## molybdenum diphosphide (Cmc2₁, no. 36)
SG4 results
density of states within about 0.2 eV of the Fermi level: 0.166 states/eV per atom

## TaNTe (P4/nmm)
DFT (LDA) results
formation energy: -0.80 eV per atom

## MnGe3S2Te2 (R-3m)
r2SCAN-L results
largest spin moment on one atom: 4.397 μB

## FePt₂Ga (I4/mmm, no. 139)
DFT (PBEsol) results
volume: 13.9 Å³ per atom

## FeAl₆Ge₂ (P6̄2m, no. 189)
DFT (PBEsol) results
volume: 15.7 Å³ per atom

## Ruddlesden–Popper Li₂SrNb₂O₇ (I4/mmm, no. 139)
GW (G₀W₀@PBE) results
calculated smallest direct gap: 3.486 eV

## TaCr₇ (I4/mmm, no. 139), external pressure of 6 GPa
r2SCAN+SOC results
volume: 11.9 Å³ per atom

## silica (P1, no. 1), +2% axial strain in the [100] direction
hybrid DFT (HSE06) results
lattice constant a: 5.024 Å
lattice constant b: 7.064 Å
lattice constant c: 7.065 Å
density: 1.919 g/cm³
mean distance to the nearest neighbour: 1.613 Å
shortest distance from Si to its first shell of neighbours: 1.600 Å
experiment: unstrained SiO2 (α-tridymite, triclinic (pseudo-orthorhombic), P1): density = 2.281 g/cm³

## La₄SeS₃O₄ (Cm, no. 8), external pressure of 6 GPa
DFT (PBEsol) results
calculated band gap: 1.04 eV

## Lu3HfN4 (Cmmm)
DFT (r2SCAN) results
formation energy: -2.11 eV per atom

## trirutile Ta₂VO₆, (100) biaxial strain, ε = +2%
DFT (PBEsol) results
remark: not the ground state
largest spin moment on one atom: 2.234 μB
energy relative to the unstrained cell: 6.250 meV/atom
mean in-plane stress, positive in tension: 4.679 GPa

## BeZnSe2 (Pmc21)
LMBJ results
hole mass (harmonic mean over directions): 0.557 m_e

## Cs₂CaSnO₄ (P2/m, no. 10)
DFT (PBEsol) results
hole mass (harmonic mean over directions): 1.163 m_e

## AlYCu2 (Fm-3m)
PET-OMAD-S (machine-learned potential) results
longitudinal speed of sound in a polycrystal: 4.429 km/s
transverse speed of sound in a polycrystal: 1.798 km/s
elastic Debye temperature: 239.5 K

## Au₆CdBi (Pmm2, no. 25)
DFT (r2SCAN) results
volume: 19.4 Å³ per atom

## WRuCoSi3 (Pmm2)
DFT (PBEsol) results
formation energy: -0.30 eV per atom

## Y₄AlS₃ (I4/mmm, no. 139)
vdW-DF3-opt1 results
formation energy: -1.76 eV per atom

## indium monosulfide (Pnnm, no. 58)
hybrid DFT (HSE06) results
calculated band gap: 2.22 eV
experiment: band gap = 2.11 eV (orthorhombic, single crystal, 10 K, optical absorption)

## Os₂Ir (C2/m, no. 12)
DFT (PBEsol) results
density: 22.72 g/cm³
mean distance to the nearest neighbour: 2.673 Å
lattice constant a: 8.959 Å
lattice constant b: 2.699 Å
lattice constant c: 7.653 Å
β of the conventional cell: 115.2 °

## arsenic pentachloride (C2/m, no. 12), external pressure of 2 GPa
r2SCAN+D3(BJ) results
electron effective mass: 0.46 electron masses

## HfMnRhFe (P4₂22, no. 93)
DFT (r2SCAN) results
density of states within about 0.4 eV of the Fermi level: 0.811 states/eV per atom
spin polarisation near the Fermi level: 16.31 %
largest spin moment on one atom: 3.603 μB

## Sc₄VP₅ (Immm, no. 71)
DFT (r2SCAN) results
density of states within about 0.2 eV of the Fermi level: 0.267 states/eV per atom
spin polarisation near the Fermi level: 59.28 %
largest spin moment on one atom: 1.818 μB

## HgCuO (P21/m)
DFT (PBEsol) results
volume: 16.5 Å³ per atom

## GeTe₅ (Cmcm, no. 63)
rVV10 results
remark: doubtful
density of states within about 0.4 eV of the Fermi level: 0.527 states/eV per atom